{"compound": "LiCaAlF6", "space_group": "P-31c", "method": "B3LYP", "G_iso [GPa]": 37.6, "polycrystalline elastic modulus E [GPa]": 95.5, "polycrystalline Poisson's ratio ν": 0.270, "C11 [GPa]": 117, "C12 [GPa]": 41.6, "C13 [GPa]": 49.2, "expt.": "Young's modulus = 96 GPa (trigonal, 300 K)"}
{"compound": "rock-salt CrN", "space_group": "Fm-3m", "method": "revPBE+D3", "G_iso [GPa]": 164, "polycrystalline elastic modulus E [GPa]": 406, "polycrystalline Poisson's ratio ν": 0.242, "expt.": "Young's modulus = 400 GPa (298 K); CrN (Fm-3m): Poisson's ratio = 0.22 (film)"}